Benchmark for Mg2Ru5B4 (Pbam)

### Volume
| source | value | notes |
|---|---|---|
| measured | 11.25 Å³/atom | diffraction |
| r2SCAN | 11.19 Å³/atom | calculated |